DFT results

Compound & Symmetry & Method & Result & lab value \\
\hline
monoclinic Sc1 Te6 Tm3 & C2/m, no. 12 & r2SCAN & optical permittivity ε_opt 9.38; lowest optical phonon frequency 51 cm-1; wavenumber of the highest vibrational mode at the Brillouin zone center with TO–LO splitting 215 cm-1; refractive index for light polarised along the slowest principal axis 3.10; maximum principal value of the scandium Born effective charge tensor 6.67 e & - \\
monoclinic rubidium tantalate & - & r2SCAN+rVV10 & cell volume per atom 16.4 Å³/atom & volume 16.53 Å³/atom (diffraction) \\
orthorhombic Be1 F4 Ge1 & Pmn2₁, no. 31 & PBEsol & net magnetic moment μ 0.00 μB/atom & - \\
BiP & Cmc21 & r2SCAN & ΔE_f 0.12 eV atom⁻¹ & - \\
orthorhombic Bi2 Cl1 Cs1 F6 & Amm2, no. 38 & r2SCAN & optical permittivity ε_opt 3.14 & - \\
orthorhombic Al1 Ga1 Li1 & Cmcm, no. 63 & r2SCAN & integrated solar absorptance A_sol of an optically flat surface 30 %; plasmonic figure of merit −ε′/ε″ at 250 nm 2.72; optical reflectance for 250 nm light 81 %; daylight transmittance at a film thickness of 10 nm 11 % & - \\
rhombohedral Ga7 Rb1 & R-3m, no. 166 & r2SCAN & spin polarization P of the electric current (P < 0 for minority spin) 0.0 %; lowest Drude plasma frequency in any crystal direction 0.83 eV; largest principal plasma frequency 3.01 eV; resistivity–MFP product 50.2 10⁻¹⁶ Ω m²; resistivity × electron MFP, best axis 35.9 10⁻¹⁶ Ω m²; ρλ along the worst axis 247.2 10⁻¹⁶ Ω m² & - \\
tetragonal Bi2 O1 Sr4 & I4/mmm, no. 139 & r2SCAN+rVV10 & theoretical bandgap energy 1.22 eV & - \\
rhombohedral As2 P2 Si2 W1 & R3m, no. 160 & r2SCAN+rVV10 & theoretical E_P at the smallest direct gap 1.59 eV & - \\
monoclinic C1 I5 Y4 & C2/m, no. 12 & r2SCAN+rVV10 & spin polarization P of the electric current (P < 0 for minority spin) 0.0 %; rms electron velocity at the Fermi level 2.59 10⁵ m/s; lowest Drude plasma frequency in any crystal direction 0.43 eV; resistivity–MFP product 56.3 10⁻¹⁶ Ω m²; resistivity × electron MFP, best axis 26.5 10⁻¹⁶ Ω m²; ρλ along the worst axis 424.4 10⁻¹⁶ Ω m² & - \\
Cs2LiAlCl6 & Fm-3m & LDA & TD-DFT optical penetration depth δ_p at λ = 30.4 nm 170.1 nm; TD-DFT optical penetration depth δ_p at λ = 58.4 nm 9.5 nm; reflectance at a wavelength of 30.4 nm from time-dependent density functional theory 0.43 %; reflectance at a wavelength of 58.4 nm from time-dependent density functional theory 14.8 %; optical penetration depth at 30.4 nm divided by that at 58.4 nm 18.0 & - \\
hexagonal Bi1 Cu1 Yb1 & P6₃mc, no. 186 & r2SCAN & cell volume per atom 23.1 Å³/atom & - \\
monoclinic lithium metaplumbate & C2/c, no. 15 & r2SCAN & maximum eigenvalue of the hole effective-mass tensor 4.887 m_0; energy separation to the next band at the valence band maximum 0.17 eV & - \\
hexagonal Hg4 Nb3 S6 & P-62m, no. 189 & r2SCAN & net magnetic moment μ 0.00 μB/atom & - \\
CuAl2-type CuIn₂ & - & anisotropic Eliashberg theory in r2SCAN & r2SCAN superconducting critical temperature from the anisotropic Eliashberg equations 1.1 K & - \\
orthorhombic Na2 Se2 Zn1 & Ibam, no. 72 & r2SCAN+rVV10 & net magnetic moment μ 0.00 μB/atom & - \\